## TaTe2 (tantalum ditelluride) in P-6m2, two-dimensional crystal, 1L nanosheet
HSE06+D3(BJ) results
calculated band gap: 0.00 eV
measured: bulk TaTe2 (C2/m): band gap 0 eV (metallic, no gap)